With DFT (r2SCAN), we obtain for scheelite WSrO4 (I41/a) a computed width of the largest electronic gap close to EF of 4.844 eV and a computed E_LUMO − E_HOMO of 4.844 eV.

With DFT (r2SCAN), we obtain for Ga substituting for Cd (next to 4 Te) in Mg2Cd2STe3 (Pmm2) (1 in 8) (remark: doubtful) a substitution energy E_sub of 1.2 eV.

With revPBE+D3(BJ), we obtain for the cubic CdTe (110) surface (7.0 Å thick layer) an E_vac − E_VBM of 5.2 eV. When it is measured, the ionisation energy is 5.78 eV ((110) face, photothreshold).

With HSE06@PBE, we obtain for the 3C-GaP (110) surface (15.4 Å thick layer) a computed E_gap of 1.7 eV. As measured, bulk GaP (F-43m) has a band gap of 2.2 eV.

Calculations on neutral Te on the Se site (site 2 of 2) in Cd4SSe2Te (Pm) (-1% biaxial strain in the (001) plane of the ordered structure, 32-atom supercell, referenced to the pure elements) with DFT-PBEsol yield a formation energy of 0.5 eV.

With DFT (LDA), we obtain for Cd substituting for In (site 2 of 2) in Sc3In2Ga3 (P-6m2) (25% Cd) a cell length a of 6.286 Å, a length of lattice vector c of 4.584 Å, an average nearest-neighbor distance at the 12-coordinate dopant site of 3.044 Å and a relative change in volume per atom of -0.611 %.

Calculations on gamma-GaSe (R3m) with DFT (LDA) yield a volume per atom of 24 A^3/atom. In experiments on GaSe (P63/mmc), the volume is 24.13 Å³/atom (diffraction).

With revPBE, we obtain for the FeB-type HfSi (001) surface (10.4 Å thick layer) a work function of 3.9 eV.

With HSE03, we obtain for an atomically thin sheet of PbGeBr2I2 (P2/m) (3 layers thick) an electron affinity χ of 4.2 eV.

With DFT-PBE, we obtain for a neutral Ge vacancy in SnGeO4 (Pmn21) (24-atom cell) a total spin moment per cell of 3.999 μ_B and a maximum site-projected spin moment of 0.441 μ_B.

Calculations on the InSc3N4 (010) surface (C2/m) (6.4 Å thick layer) with DFT-PBE yield an E_vac − E_VBM of 4.2 eV.

Calculations on an atomically thin sheet of HfSSe (P-3m1) (4 layers thick) with HSE03 yield an electron affinity χ of 5.0 eV.

Calculations on a neutral Li vacancy in Li2MgPb (Fm-3m) (32-atom cell) with DFT (r2SCAN) (remark: doubtful) yield a density of states within about 0.4 eV of the Fermi energy of 0.216 states/eV per atom.

With DFT-PBE, we obtain for Br on the Se site in famatinite-type Cu3SbSe4 (substitution level 1/16) a substitution energy E_sub of -0.2 eV.

With DFT-PBEsol, we obtain for the scheelite-type ThGeO4 (001) surface (14.3 Å thick layer) an electron affinity χ of 3.0 eV.

Calculations on K2TaNbS6 (Pm) with DFT-PBEsol (remark: doubtful: the gap is so narrow that the bands may be inverted) yield a directional harmonic mean hole mass ⟨1/mh*⟩⁻¹ of 0.646 m_0.

With PET-OMat-S+D3(BJ) (machine-learned potential), we obtain for an atomically thin sheet of 2H-WSSe (4 layers thick) a cleavage energy Ecl of 0.6 J m-2.

With DFT-PBEsol, we obtain for WSiC2 (P-4m2) a volume per atom of 12 A^3/atom.

Calculations on a neutral Zn vacancy defect (site 1 of 4) in Zn4Mg3S6Se (P1) (28-atom supercell) with DFT-PBE (remark: doubtful: the moment doesn't fit the electron count, so bands are partly filled on this k-mesh) yield a total spin moment per cell of 0.847 μ_B and a maximum site-projected spin moment of 0.324 μ_B.

With DFT-PBEsol, we obtain for rhombohedral SnCdO3 a formation energy of -1.5 eV atom⁻¹.

With PBE+D3(BJ), we obtain for an atomically thin sheet of Al2SeS (P-3m1) (2 layers thick) a cleavage energy Ecl of 0.3 J m-2.

Calculations on Ge2SeS (Pm) with rev-vdW-DF2 yield an elastic-constant Debye temperature TD of 272.8 K.

With GFN1-xTB (tight binding), we obtain for SnSi2Ge3 (P3m1) a G_VRH of 30.89 GPa, a VRH Young's modulus of 80.67 GPa, a C11 of 113.3 GPa, a C12 of 47.81 GPa, a C13 of 43.12 GPa and a C33 of 128.7 GPa.

With DFT-PBE, we obtain for a neutral Cu interstitial in NbSiC2 (R3m) (28-atom cell) a density of states within about 0.4 eV of the Fermi energy of 0.357 states/eV per atom.